DFT results

Formula & Space group & System & Functional & Remark & Atomic volume [Å3/atom] & measured \\
\hline
Al3PAs2 & I-4m2 & +1.5% uniaxial strain along [100] & PBE+D3(BJ) & - & 22.1 & - \\
AuCuSn8 & C222 & biaxial ε_∥ = -1%, (001) plane & optB88-vdW & - & 25.2 & - \\
rocksalt ZnTe & Fm-3m & - & SevenNet-l3i5 (machine-learned potential) & - & 24.0 & ZnTe (F-43m): volume = 28.22 Å³/atom (diffraction) \\
Ta2MnFe & P4/mmm & - & PBE & - & 14.3 & - \\
Ga2SbAs & P3m1 & - & PBEsol & - & 25.6 & - \\
Ta10Ge3Si3 & Fmm2 & - & PET-OMat-S (machine-learned potential) & - & 16.4 & - \\
MgSn5O6 & P4mm & biaxial ε_∥ = -0.75%, (001) plane & r2SCAN+D3(BJ) & - & 17.2 & - \\
TiP-type ZrAs & P63/mmc & started as P63/mmc & PET-OMat-S (machine-learned potential) & - & 20.6 & volume = 20.16 Å³/atom (diffraction) \\
Ag2CuSn & Pmn21 & - & PET-OMAD-S (machine-learned potential) & - & 16.7 & - \\
B2 RuGa & Pm-3m & - & r2SCAN & - & 13.5 & volume = 13.64 Å³/atom (diffraction) \\
HfZr & R-3m & - & PBEsol & - & 21.9 & - \\
delafossite CuRhO2 & R-3m & - & PET-MAD-S 1.6 (machine-learned potential) & - & 11.7 & volume = 11.71 Å³/atom (diffraction) \\
Cu & Fm-3m & +3% uniaxial deformation along [111] & EAM (force field) & - & 12.0 & unstrained Cu (Fm-3m): volume = 11.81 Å³/atom (diffraction) \\
InAlP2 & P-4m2 & biaxial ε_∥ = +1.6%, (001) plane & GFN1-xTB (tight binding) & - & 24.0 & - \\
ScGa3Al2N6 & Cm & +1.5% uniaxial strain along [100] & PBE & - & 11.9 & - \\
Mg3Zn3SSe5 & Cm & biaxial ε_∥ = +0.75%, (001) plane & PET-OMAD-S (machine-learned potential) & - & 23.8 & - \\
LiGaS2 & P-3m1 & - & PBEsol & - & 16.1 & LiGaS2 (Pna21): volume = 19.90 Å³/atom (diffraction) \\
Zr4CN3 & Cmmm & -1% uniaxial strain along [001] & LDA & - & 11.7 & - \\
Hg4PbSiP4 & Amm2 & at 1 GPa & PET-MAD-S 1.6 (machine-learned potential) & doubtful: it relaxed to a cell whose proportions differ from the given one's by over 8% & 23.3 & - \\
Ta2S5 & Cmmm & - & PBE & - & 24.4 & - \\
MnPtAgPb & P-43m & - & SevenNet-0 (machine-learned potential) & - & 19.0 & - \\
MgZnO2 & Cm & +3% uniaxial strain along [001] & rigid-ion Morse (force field) & - & 11.9 & - \\
InGa2N3 & P3m1 & - & GFN1-xTB (tight binding) & - & 14.2 & - \\
CoCuAl & F-43m & - & SevenNet-0 (machine-learned potential) & - & 14.7 & - \\